First-principles data

ordered Ge₀.₂Si₀.₈C (P3m1) | HSE06 hybrid DFT (remark: doubtful: it includes the strain energy of another functional's geometry) | ΔH_f -0.17 eV atom⁻¹
Ga1 Nb1 Sc1 (P4/nmm) | r2SCAN+D3(BJ) | mean atomic volume 19.0 A^3/atom
C2 Ga2 V3 W1 (P3m1) | MS-PBEl | density of states N(E) averaged over approximately E_F ± 0.2 eV 0.555 states/eV per atom
Ga9 Mo2 Ti1 (Fmmm) | DFT-LDA | density of states N(E) averaged over approximately E_F ± 0.4 eV 0.426 states/eV per atom
Co3 Zn1 (P4/mmm) | HSE06 hybrid DFT | theoretical band gap 0.00 eV
Mg3 Pb4 S7 (R3̄m), +0.75% uniaxial strain along [0001] | DFT (PBEsol) | lowest q = 0 optical phonon frequency ν_opt (minus sign if imaginary) 31.75 1/cm
InCdSb (P63mc) | PET-MAD-S 1.6 (machine-learned potential) | ΔH_f 0.04 eV atom⁻¹
SrMgTe2 (R-3m) | DFT (PBEsol) | bulk modulus K 42 GPa
Ag1 In5 S8 (P4̄2m) | DFT (PBEsol) (remark: doubtful) | mean electronic dielectric constant ε_∞ 6.978 | average κ_L at 300 K 2.769 W/(m·K) | κ_lat ⊥ c at 300 K 3.429 W/(m·K) | lattice thermal conductivity κ_L along c at 300 K 1.451 W/(m·K) | mean κ_lat of the monoisotopic crystal at T = 300 K 2.778 W/(m·K) | orientationally averaged refractive index in the long-wavelength limit 2.642; vs measured: Ag1 In5 S8 (alloy, Fd-3m): thermal conductivity = 2.6 W/(m K) (300 K, absolute steady-state method)
LaPtTe (P-6m2) | DFT (PBEsol) | C13 58.52 GPa | C33 108.5 GPa | C44 47.81 GPa | direction-averaged Drude plasma frequency 3.568 eV | Drude ħω_p (ab-plane component) 2.995 eV | Drude plasma energy ħω_p along the c axis 4.502 eV
Sb3 Sc1 Se2 Te4 (R3m) | r2SCAN+D3(BJ) | crystal density 5.980 g/cm³ | mean nearest-neighbour distance 2.928 Å | lattice parameter a 4.147 Å | length of lattice vector c 60.32 Å | average Sc-site bond length (6 nearest neighbors) 2.859 Å
Al2 As6 Ga3 In1 (Pmm2) | DFT (PBEsol) | mean atomic volume 23.6 A^3/atom
HfTa3Cr8 (P-4m2) | HSE06 hybrid DFT | bulk modulus K 260 GPa
Ag1 Ba1 Zn6 (P4/mmm) | r2SCAN meta-GGA (remark: doubtful) | density of states N(E) averaged over approximately E_F ± 0.2 eV 0.451 states/eV per atom
ordered Sn₀.₃₇₅Si₀.₆₂₅ (I4̄2m) | SevenNet-0 (machine-learned potential) | bulk modulus K 60 GPa
Al2 Cu1 V1 (P4/mmm) | r2SCAN-L | density of states N(E) averaged over approximately E_F ± 0.2 eV 0.383 states/eV per atom | ⟨v_F⟩ 3.908 10⁵ m/s